Calculated properties

YCr₄Al₈ (I4/mmm) / DFT (PBE) / lattice constant a 8.929 Å / lattice constant c 5.054 Å [experiment: a = 8.94, c = 5.12 Å (CeMn4Al8 type)]
lanthanum metaphosphate (LaP₃O₉) (C222₁) / DFT (PBEsol) / lattice constant a 8.637 Å / lattice constant b 11.31 Å / lattice constant c 7.410 Å / density 3.450 g/cm³ / mean distance to the nearest neighbour 1.589 Å [experiment: a = 8.648, b = 11.303, c = 7.397 Å (diffraction, on the paper's own axes); LaP3O9 (amorphous): density = 3.26 g/cm³ (melt-quenched glass)]
MgScAlO4 (R3m) / DFT (PBEsol) / lattice constant a 3.242 Å / lattice constant c 24.84 Å / density 3.531 g/cm³ / mean distance to the nearest neighbour 1.929 Å / shortest distance from Al to its first shell of neighbours 1.853 Å / longest distance from Al to its first shell of neighbours 1.872 Å
InGa₂PAs₂ (P3m1), uniaxially strained by +1% along [112̄0] / DFT (PBE) / lattice constant a 4.108 Å / lattice constant c 10.11 Å / density 4.859 g/cm³ / mean distance to the nearest neighbour 2.496 Å / shortest distance from In to its first shell of neighbours 2.578 Å / longest distance from In to its first shell of neighbours 2.598 Å
TlCoW₂O₈ (P1) / PBE+U / lattice constant a 5.768 Å / lattice constant b 5.779 Å / lattice constant c 7.605 Å
Sr₄MnSn₃O₁₂ (P4/mmm) / PBE+U / lattice constant a 4.074 Å / lattice constant c 16.20 Å
Na3V4O8 (Pmmn) / PBE+U / lattice constant a 3.076 Å / lattice constant b 11.28 Å / lattice constant c 10.19 Å
In₃BAs₄ (R3m) / DFT (PBEsol) / lattice constant a 4.089 Å / lattice constant c 40.70 Å / density 5.538 g/cm³ / mean distance to the nearest neighbour 2.426 Å